Calculated properties

Compound & Symmetry & Case & Theory & Estimated E_em (Ce³⁺, 5d→4f) [eV] \\
\hline
K₂Ba₅Mg₃H₁₈ & R-3m & - & an estimate of Ce³⁺'s light (r2SCAN+U ΔSCF and a learned potential's force constants, scaled to measurement) & 1.84 \\
Lu3YO6 & R-3 & site: Y2 & an estimate of Ce³⁺'s light (r2SCAN+U ΔSCF and a learned potential's force constants, scaled to measurement) & 2.05 \\
KLuO₂ & R-3m & - & an estimate of Ce³⁺'s light (r2SCAN+U ΔSCF and a learned potential's force constants, scaled to measurement) & 2.01 \\
LiCaAlN₂ & P-1 & - & an estimate of Ce³⁺'s light (r2SCAN+U ΔSCF and a learned potential's force constants, scaled to measurement) & 1.33 \\
Cs₂CaH₂F₂ & I4/mmm & - & an estimate of Ce³⁺'s light (PBEsol ΔSCF and a learned potential's force constants, scaled to measurement) & 3.04 \\
Sr3(BO3)2 & R-3c & - & an estimate of Ce³⁺'s light (r2SCAN+U ΔSCF and a learned potential's force constants, scaled to measurement) & 3.13 \\
Cs₂KYH₆ & R-3m & - & an estimate of Ce³⁺'s light (r2SCAN+U ΔSCF and a learned potential's force constants, scaled to measurement) & 1.74 \\
CaLaAlGeN4 & I-4 & - & an estimate of Ce³⁺'s light (PBEsol ΔSCF and a learned potential's force constants, scaled to measurement) & 2.44 \\
Ba₄SrH₄(CN₂)₃ & P4/mbm & - & an estimate of Ce³⁺'s light (r2SCAN+U ΔSCF and a learned potential's force constants, scaled to measurement) & 1.49 \\